1. PbSnO3 (space group C2/c): r2SCAN cell length a 9.950 Å, b lattice parameter 5.773 Å, unit-cell parameter c 9.984 Å
2. Cu$_{3}$RhZr$_{4}$ (space group R-3m), neutral copper monovacancy (next to 6 Cu and 8 Zr), 32 atoms/cell: PBEsol D(E) averaged from about 0.4 eV below to about 0.4 eV above E$_{F}$ 0.906 states/eV per atom
3. Zn$_{3}$Ti(0001) surface (space group P6$_{3}$/mmc), 10.7 Å thick film: HSE06 D(E) averaged from about 0.2 eV below to about 0.2 eV above E$_{F}$ 0.496 states/eV per atom
4. PtCoZr$_{4}$(1 0 0) surface (space group I422), 9.7 Å thick film: PET-OMat-S (machine-learned potential) surface energy 1.63 J/m²
5. MgZn2O3 (space group P-3m1): TM calculated VBM–CBM gap 1.93 eV; vs experiment: MgZn2O3 (alloy, P63mc): band gap 3.99 eV (film, optical transmission)
6. half-Heusler ZrNiGe (space group F-43m), (110) surface, 8.2 Å film: PBEsol E$_{vac}$ − E$_{CBM}$ 3.78 eV
7. NiCoMo$_{2}$Si$_{2}$ (space group R3m): r2SCAN ΔE$_{f}$ -0.06 eV atom⁻¹
8. Cu$_{3}$NiLa$_{3}$ (space group C2/m): HSE12s D(E) averaged from about 0.4 eV below to about 0.4 eV above E$_{F}$ 0.605 states/eV per atom
9. Ta2WN3 (space group P-6m2), (11-20) surface, 4.4 Å film: r²SCAN+SOC (remark: doubtful: it includes the strain energy of another functional's geometry) surface energy 2.95 J/m²
10. MgSc2Co (space group P4/mmm), (110) surface, 6.6 Å film: HISS total magnetic moment per atom 0.09 Bohr magnetons per atom
11. Ag$_{3}$HfS$_{4}$ (space group P-43m): r2SCAN D(E) averaged from about 0.4 eV below to about 0.4 eV above E$_{F}$ 0.686 states/eV per atom
12. Co$_{8}$Fe(1 0 0) surface (space group I4/mmm), 7.4 Å thick film: PBEsol WF 4.46 eV
13. SnPd$_{4}$BaP$_{2}$ (space group P4/mmm), neutral barium monovacancy, 32-atom supercell, referenced to the pure elements: PET-OMAD-S (machine-learned potential) energy of formation 3.50 eV
14. NiCuAl3 (space group P3m1): PBEsol ΔE$_{f}$ -0.43 eV atom⁻¹
15. VSn3SSe7 (space group Cm): HSE03 total magnetic moment per atom 0.08 Bohr magnetons per atom
16. GaAl3PAs3 (space group Pmm2), Zn substituting for Ga, 1 in 4: HSE06 (remark: doubtful) substitution energy 1.33 eV